Simulation summary

Task: estimate the an optimally tuned hybrid with spin-orbit coupling result for tetragonal RbPb2Br5 (I4/mcm) (geometry optimized at the r²SCAN+rVV10 level).
Answer: calculated Eg 4.09 eV
Experimentally, it has an optical gap of 3.51 eV (tetragonal layered, powder, optical absorption spectroscopy).

Q: What does DFT-HSE06 give for orthorhombic LiEuPSe4 (Ama2) (geometry optimized at the r²SCAN+rVV10 level)?
A: The calculated Eg is 1.37 eV.
As measured, it has a band gap of 2.0 eV.

Task: estimate the PBE+D3 result for orthorhombic BaAg2SnS4 (I222).
Answer: calculated Eg 0.30 eV
Experimentally, BaAg2SnS4 (I222) has a band gap of 1.77 eV (powder, UV-Vis-NIR diffuse reflectance).

Task: estimate the LAK result for Fe2GeO4 (Fd-3m) (on the r2SCAN+U structure).
Answer: calculated Eg 0.51 eV
In experiments on Fe2GeO4 (Fd-3m), the optical gap is 2.3 eV (spinel, single crystal, approximate, optical absorption edge).

Q: What does r²SCAN0 give for half-Heusler HfNiSn?
A: The calculated Eg is 1.16 eV.
Experimentally, it has a band gap of 0.49 eV (roughly, above 200 K, from the activation of conduction, on a single crystal).

Q: What does DFT-HSE06 give for zircon-type ScPO4 (I41/amd)?
A: The calculated Eg is 6.70 eV.
When it is measured, the band gap is 7.2 eV.

Task: estimate the G0W0 from r²SCAN result for orthorhombic Cs2HgSe2 (Pbam) (geometry optimized at the r²SCAN+rVV10 level).
Answer: calculated Eg 3.74 eV
As measured, it has an optical gap of 2.9 eV (powder, diffuse reflectance onset).

Task: estimate the r²SCAN+D3 result for NbSbO4 (Pna21).
Answer: calculated Eg 2.93 eV
In experiments on it, the band gap is 3.12 eV (powder).

Q: What does LC-ωPBE give for orthorhombic LaFeO3 (geometry: r2SCAN+U)?
A: The calculated Eg is 8.89 eV.

Task: estimate the DFT-HSE06 result for KB6 (Pm-3m) (on the r2SCAN structure).
Answer: calculated Eg 0.00 eV

Task: estimate the DFT-r2SCAN result for CdI2-type ZrSe2.
Answer: calculated Eg 0.75 eV
Experiment gives it an optical gap of 1.2 eV (nominal composition, actually Se-deficient, optical measurements).

Task: estimate the GLLB-SC result for beta-SrCN2 (using the r²SCAN-relaxed structure).
Answer: calculated Eg 6.42 eV

Task: estimate the BEEF-vdW result for perovskite LaInO3.
Answer: calculated Eg 2.78 eV

Task: estimate the PBE0 result for NaCl-type SrTe.
Answer: calculated Eg 3.13 eV
In experiments on it, the smallest direct gap is 3.6 eV (optical spectroscopy).

Q: What does r²SCAN+rVV10 give for trigonal CoBr2 (P-3m1)?
A: The calculated Eg is 1.48 eV.
In the lab, CoBr2 (P-3m1) shows a band gap of 3.0 eV (film, 1 layer, scanning tunnelling spectroscopy).

Q: What does G0W0 from PBE give for cubic C (Fd-3m) (using the r²SCAN-relaxed structure)?
A: The calculated Eg is 5.63 eV.
In experiments on it, the band gap is 5.5 eV (diamond).

Q: What does B3LYP give for chalcostibite CuSbS2 (Pnma) (on the r2SCAN+rVV10 structure)?
A: The calculated Eg is 2.04 eV.
In the lab, it shows a band gap of 1.5 eV.

Q: What does r²SCANh give for orthorhombic RbPSe6 (Pca2_1) (geometry optimized at the r²SCAN+rVV10 level)?
A: The calculated Eg is 2.67 eV.

Q: What does BEEF-vdW give for monoclinic Ag3VO4?
A: The calculated Eg is 1.10 eV.

Task: estimate the HSE06 with spin-orbit coupling result for tetragonal FeGa3 (P4_2/mnm) (using the r²SCAN-relaxed structure).
Answer: calculated Eg 0.95 eV

Q: What does r²SCAN0 give for orthorhombic Cr2SiO4 (Fddd)?
A: The calculated Eg is 5.11 eV.

Q: What does G0W0 from r²SCAN give for cubic KI (Fm-3m) (geometry optimized at the r²SCAN+rVV10 level)?
A: The calculated Eg is 6.58 eV.
In experiments on KI (Fm-3m), the band gap is 6.0 eV (rocksalt).

Task: estimate the PBE0 result for CsGdZnTe3 (Cmcm).
Answer: calculated Eg 2.87 eV
When it is measured, the band gap is 2.12 eV (orthorhombic, approximate).

Task: estimate the vdW-DF3-opt2 result for matlockite-type PbBrF.
Answer: calculated Eg 2.51 eV